With r²SCAN, we obtain for OZr$_3$ (space group R$\bar{3}$, #148) a V/N of 18.0 Å3/atom. When OZr3 (R-3c) is measured, the volume is 17.83 Å³/atom (diffraction).

Calculations on elpasolite F$_6$InNaRb$_2$ with DD-r2SCANH with spin-orbit coupling yield a theoretical band-gap energy of 11.48 eV.